MnPd2Sn (Fm-3m) was studied in DFT-PBEsol, where its volume equals 15.8 Å3/atom. Experiment gives MnPd2Sn (Fm-3m) a volume of 16.25 Å³/atom (diffraction).
Sn2PtS3Se3 (Cm) (at 3 GPa) was studied in DFT (LDA) (remark: doubtful: it relaxed to a cell whose proportions differ from the given one's by over 8%), where its volume equals 20.3 Å3/atom.
PtNi3 (R-3m) was studied in HISS (remark: doubtful), where its volume equals 12.9 Å3/atom.
Within optB86b-vdW+U, ZnBi2Te (R3m) is found to have a volume of 33.7 Å3/atom.
Y3PdZn2 (P4/mmm) was studied in DFT-PBEsol, where its volume equals 21.4 Å3/atom.
Within DFT-r2SCAN, Heusler MnFe2Ge (remark: doubtful) is found to have a volume of 11.9 Å3/atom.
Cs5F4Br (C2/m) was studied in PET-MAD-S 1.6 (machine-learned potential), where its volume equals 31.2 Å3/atom.
Mg3BN3 (P4/mmm) (+0.8% biaxial strain in the (001) plane) was studied in MACE-MPA-0 (machine-learned potential), where its volume equals 11.0 Å3/atom. In experiments on unstrained Mg3BN3 (P63/mmc), the volume is 12.46 Å³/atom (diffraction).
Within HISS+SOC, ZrTiNi6 (Cmmm) is found to have a volume of 12.0 Å3/atom.
MgCdInBi (Pmmm) (-1.6% uniaxial strain along [001]) was studied in r2SCAN+SOC, where its volume equals 25.5 Å3/atom.
Within OFR2, AlZr4InC2 (P-6m2) is found to have a volume of 17.6 Å3/atom.
Within PET-OMat-S (machine-learned potential), Ti2Rh (I4/mmm) is found to have a volume of 15.4 Å3/atom.
Within DFT-PBEsol, Cu2HgSiSeS2Te (Cm) is found to have a volume of 21.6 Å3/atom.
HfTiO4 (C2/m) was studied in DFT-r2SCAN, where its volume equals 12.8 Å3/atom.
Within PET-OMAD-S (machine-learned potential), Cu2ZnBr4 (P-42m) (at 3 GPa) is found to have a volume of 22.3 Å3/atom.
YInSe2 (R-3m) was studied in SOGGA, where its volume equals 26.7 Å3/atom.
Within DFT-HSE06, BaSr2InO (P4/mmm) is found to have a volume of 30.0 Å3/atom.
MgZnCd5Te7 (Cm) was studied in PET-OMAD-S (machine-learned potential), where its volume equals 33.2 Å3/atom.
Cd4Te3Se (P-43m) was studied in DFT (LDA), where its volume equals 31.1 Å3/atom.
Ag2LaPtGa (I4mm) was studied in PET-MAD-S 1.6 (machine-learned potential), where its volume equals 20.6 Å3/atom.
Within OFR2, LaTaNbIr2 (F222) is found to have a volume of 20.9 Å3/atom.
Within DFT-PBEsol, ZrPtGe (P-6m2) is found to have a volume of 16.8 Å3/atom. In experiments on ZrPtGe (Pnma), the volume is 16.91 Å³/atom (295 K, diffraction).
Within DFT-HSE06, HfTi2PtS8 (C2/m) is found to have a volume of 20.5 Å3/atom.
Within PET-OMat-S (machine-learned potential), Ge7C3 (Imm2) is found to have a volume of 16.3 Å3/atom.